L12 TiAl3 in No. 221 / DFT (PBEsol) / bulk modulus: 112 GPa [experiment: TiAl3 (I4/mmm): bulk modulus 97 GPa (ultrasonic pulse echo)]
VF2Cl2 in P2/c, at 4.5 GPa / optPBE-vdW / density of states within about 0.2 eV of the Fermi level: 0.690 states/eV per atom / spin polarisation near the Fermi level: 100 % / largest spin moment on one atom: 1.031 μB
AgCuAl6 in No. 225 / DFT (r2SCAN) / volume: 15.6 Å³/atom
SiSn in No. 187, biaxially strained by -0.8% in the (0001) plane / SOGGA11 / energy relative to the unstrained cell: 1.711 meV/atom / mean in-plane stress, positive in tension: -1.141 GPa